formula & symmetry & theory & volume [Å^3/atom] & lab value \\
\hline
ScS & P6_3/mmc & GGA-PBEsol & 17 & ScS (Fm-3m): volume 17.23 Å³/atom (diffraction) \\
Sc4CSb2 & I4/mmm & r2SCAN+rVV10 & 21 & - \\
IrCuGa2 & Cmme & r²SCAN & 14 & - \\
Zr4BN & Imma & GGA-PBEsol & 17 & - \\
antiperovskite Ni3CdN & - & r²SCAN & 11 & volume 11.40 Å³/atom (diffraction) \\
CdGa4P4S & Cm & HSE06+D3 & 21 & - \\
Tl3HoSe3 & P2_1/m & r2SCAN+rVV10 & 31 & - \\
Ag2GaBS4 & I-4 & r2SCANh & 19 & - \\
LiBiTe2 & R-3m & r²SCAN & 30 & - \\
NiCu15 & P-6m2 & r²SCAN & 11 & - \\
CrNi15Sb4 & P4/mmm & r²SCAN & 12 & - \\
CuScS2 & P3m1 & GGA-PBEsol & 18 & volume 18.40 Å³/atom (diffraction) \\
Bi2Ga4S9 & P2_1/m & HSE06+D3 & 20 & - \\
ScPd5Ge & P4/mmm & r²SCAN & 16 & - \\
Pd15InBi4 & P4/mmm & r²SCAN & 17 & - \\
Rb3GaSb2 & Ibam & r2SCAN+rVV10 & 40 & - \\